First-principles data

orthorhombic Cu₂NiSn [#38], biaxially strained by -2% in the (001) plane by SevenNet-0 (machine-learned potential) -> V/N 13.7 Å³ per atom [lab value: unstrained Cu2NiSn (Fm-3m): volume = 13.26 Å³/atom (diffraction)]
hexagonal W₆AlSiC₄ [#187] by r²SCAN -> formation energy from the elements 0.17 eV atom⁻¹
orthorhombic Li₂CoCl₄ [#65], +1.6% uniaxial strain parallel to [100] by PBE0 -> max. atomic spin moment m_s 2.658 Bohr magnetons [lab value: Li2CoCl4 (Cmmm): ordered moment = 2.19 μB (for Co, in a crystal that orders only below 7 K, at 3.5 K, by neutron diffraction, on a powder)]
monoclinic Fe₃Pt₃PdNi₅ [#6], +1.5% uniaxial strain parallel to [100] by PBE -> V/N 13.0 Å³ per atom
β-PdZn [#123], -1.6% uniaxial strain parallel to [001] by PBE -> N(E) within ~0.2 eV of E_F 0.216 states/eV per atom, mean magnitude of the group velocity on the Fermi surface 11.43 10⁵ m/s
ZrPtS4 [P2/m] by PBE+D3(BJ) -> reciprocal of the direction-averaged inverse hole effective mass 0.517 m_0
hexagonal Be₃Ga [#187] by r²SCAN -> formation energy from the elements 0.37 eV atom⁻¹
InGa5Al2P8 [Cm] by PBE -> calculated energy gap 1.14 eV
trigonal GeSc₄Te₇ [#164] by HSE06 -> calculated E_g^dir 1.803 eV
orthorhombic Li₂Mn₃B₂ [#55] by PBE -> max. atomic spin moment m_s 2.100 Bohr magnetons
MnBi₂S₄, two-dimensional crystal, strained -1% along both in-plane axes by AM05 -> IP 5.33 eV
cubic Zn₃Bi₂ [#224] by SevenNet-l3i5 (machine-learned potential) (remark: without LO-TO splitting) -> top zone-centre optical mode 103 cm-1
monoclinic Cs₂PbSe₃ [#12], cell parameters taken from Cs₂SnSe₃ by r²SCAN (remark: doubtful) -> reciprocal of the direction-averaged inverse hole effective mass 0.636 m_0
monoclinic In₂Ga₈As₅Sb₅ [#8], biaxially strained by -1% in the (001) plane by PET-OMat-S (machine-learned potential) -> V/N 27.7 Å³ per atom
MnCuB8 [C2/m], at 3 GPa by PBEsol -> magnetization M 0.05 μ_B/atom
In4SbAs3 [P-43m], +3% biaxial strain in the (001) plane, other dimensions held by MACE-MPA-0 (machine-learned potential) (remark: without LO-TO splitting) -> top zone-centre optical mode 181 cm-1
rhombohedral ordered In₀.₅Al₁.₅O₃ [#146] by SevenNet-l3i5+D3(BJ) (machine-learned potential) -> bulk elastic modulus 209 GPa
ScAlN2 [P3m1], -0.75% uniaxial strain along [0001] by r²SCAN -> V/N 12.3 Å³ per atom
tetragonal Sr₂HfNbO₆ [#87] by PBEsol -> N(E) within ~0.2 eV of E_F 0.239 states/eV per atom
monoclinic LaLuTa₂O₈ [#3] by PBE -> density 8.402 g cm⁻³, avg. NN distance r_NN 2.000 Å, a 5.195 Å, unit-cell edge length b 5.714 Å, unit-cell parameter c 5.378 Å, conventional unit cell angle β 95.73 °
PdTe2 [P-3m1], +1% biaxial strain in the (0001) plane by PBE -> minimum optical phonon frequency ω_min at the Γ point (imaginary modes negative) 70.26 cm-1
orthorhombic W₂MoSi₆ [#21], biaxially strained by +3% in the (001) plane by PBEsol -> distance from tungsten to the furthest atom in its first coordination sphere 2.744 Å, ε_zz (z normal to the (001) plane) -1.794 %
rhombohedral Fe₃Co₄ [#166], +1.6% uniaxial strain parallel to [112̄0] by LDA -> V/N 9.7 Å³ per atom
trigonal CoZn₅O₆ [#156], biaxially strained by +2% in the (0001) plane by PBE -> magnetization M 0.25 μ_B/atom